GFN1-xTB (tight binding) gives a two-dimensional (2D) nanosheet of molybdenum diselenide (MoSe2) (remark: without LO-TO splitting) a maximum zone-center phonon frequency (no LO-TO splitting) of 302 cm^-1. GGA-PBE gives tetragonal Pb2BiNbO6 (space group P4/mmm) (remark: without LO-TO splitting) a maximum zone-center phonon frequency (no LO-TO splitting) of 680 cm^-1. GGA-PBEsol gives anatase titanium dioxide (+1.2% uniaxial strain along [001]) (remark: without LO-TO splitting) a maximum zone-center phonon frequency (no LO-TO splitting) of 625 cm^-1. As measured, unstrained TiO2 (anatase, I41/amd) has a highest zone-centre phonon of 639 cm⁻¹ (powder, Raman). GGA-PBEsol gives rutile iridium oxide (+1.5% biaxial strain in the (001) plane, other dimensions held) (remark: without LO-TO splitting) a maximum zone-center phonon frequency (no LO-TO splitting) of 714 cm^-1. When unstrained IrO2 (rutile, P42/mnm) is measured, the highest zone-centre phonon is 752 cm⁻¹ (Raman scattering). GGA-PBEsol gives hexagonal barium disilicide (BaSi2) (space group P6/mmm) (remark: without LO-TO splitting) a maximum zone-center phonon frequency (no LO-TO splitting) of 438 cm^-1. In experiments on BaSi2 (orthorhombic, Pnma), the highest zone-centre phonon is 486 cm⁻¹ (film, Raman microscopy). r²SCAN gives gamma-silver iodide (remark: without LO-TO splitting) a maximum zone-center phonon frequency (no LO-TO splitting) of 96 cm^-1. As measured, AgI (P63mc) has a highest zone-centre phonon of 112 cm⁻¹ (nanostructure, Raman scattering). PET-MAD-S 1.6 (machine-learned potential) gives Ga3SbAs2 (space group P3m1) (remark: without LO-TO splitting) a maximum zone-center phonon frequency (no LO-TO splitting) of 260 cm^-1. GGA-PBE predicts that hexagonal Sn3P4 (space group P63/m) (remark: without LO-TO splitting) has a maximum zone-center phonon frequency (no LO-TO splitting) of 357 cm^-1. GGA-PBEsol predicts that tetragonal RuNi (space group P4/mmm) (remark: without LO-TO splitting) has a maximum zone-center phonon frequency (no LO-TO splitting) of 243 cm^-1. PET-OMat-S (machine-learned potential) predicts that tetragonal LaB2 (space group I4/mmm) (on the lattice of LaC2) (remark: without LO-TO splitting) has a maximum zone-center phonon frequency (no LO-TO splitting) of 1168 cm^-1. Tersoff (force field) predicts that 2H-SiGe (-4.5% uniaxial strain along [11-20], other dimensions held) (remark: without LO-TO splitting) has a maximum zone-center phonon frequency (no LO-TO splitting) of 483 cm^-1. When Si0.5Ge0.5 (diamond-type random alloy, Fd-3m) is measured, the highest zone-centre phonon is 490 cm⁻¹ (film, 300 K, Raman scattering). DFT-LDA gives hexagonal boron nitride (remark: without LO-TO splitting) a maximum zone-center phonon frequency (no LO-TO splitting) of 1396 cm^-1. As measured, BN (P63/mmc) has a highest zone-centre phonon of 1366 cm⁻¹ (hexagonal, AA' stacking, Raman spectroscopy). GGA-PBEsol gives InSc2BN4 (space group Cm) (remark: without LO-TO splitting) a maximum zone-center phonon frequency (no LO-TO splitting) of 1021 cm^-1. PBE+D3(BJ) predicts that hexagonal Ga2TeSe (space group P-6m2) (-1.2% biaxial strain in the (0001) plane) (remark: without LO-TO splitting) has a maximum zone-center phonon frequency (no LO-TO splitting) of 296 cm^-1. PET-MAD-S 1.6 (machine-learned potential) gives orthorhombic ZnAuCu (space group Imma) (remark: without LO-TO splitting) a maximum zone-center phonon frequency (no LO-TO splitting) of 329 cm^-1. GGA-PBEsol gives WO3 (space group Pm-3m) (+1% biaxial strain in the (001) plane, other dimensions held) (remark: without LO-TO splitting) a maximum zone-center phonon frequency (no LO-TO splitting) of 556 cm^-1. optB88-vdW predicts that tetragonal HfSiS (space group P4/nmm) (remark: without LO-TO splitting) has a maximum zone-center phonon frequency (no LO-TO splitting) of 335 cm^-1. PET-OMat-S+D3(BJ) (machine-learned potential) gives SbSeBr (space group Pnma) (on the lattice of SbSBr) (remark: without LO-TO splitting) a maximum zone-center phonon frequency (no LO-TO splitting) of 216 cm^-1. DFT-LDA gives cubic VRuSi (space group F-43m) (remark: without LO-TO splitting) a maximum zone-center phonon frequency (no LO-TO splitting) of 296 cm^-1. GGA-PBE gives WMoO6 (space group P4/n) (remark: without LO-TO splitting) a maximum zone-center phonon frequency (no LO-TO splitting) of 1013 cm^-1. CHGNet 0.3.0 (machine-learned potential) gives TiBiFe2O6 (space group R3) (remark: without LO-TO splitting) a maximum zone-center phonon frequency (no LO-TO splitting) of 587 cm^-1. GGA-PBE gives tetragonal Zn2SeS (space group P-4m2) (+2% biaxial strain in the (001) plane, other dimensions held) (remark: without LO-TO splitting) a maximum zone-center phonon frequency (no LO-TO splitting) of 267 cm^-1. PET-OMAD-S+D3(BJ) (machine-learned potential) gives rhombohedral zinc germanium nitride (ZnGeN2) (space group R3m) (at 6 GPa) (remark: without LO-TO splitting) a maximum zone-center phonon frequency (no LO-TO splitting) of 806 cm^-1. In the lab, ZnGeN2 (Pna21) at ambient pressure shows a highest zone-centre phonon of 785.9 cm⁻¹ (single crystal, polarized micro-Raman). DFT-LDA predicts that rutile hafnium oxide (remark: without LO-TO splitting) has a maximum zone-center phonon frequency (no LO-TO splitting) of 818 cm^-1. Experimentally, HfO2 (P21/c) has a highest zone-centre phonon of 773 cm⁻¹ (Raman scattering).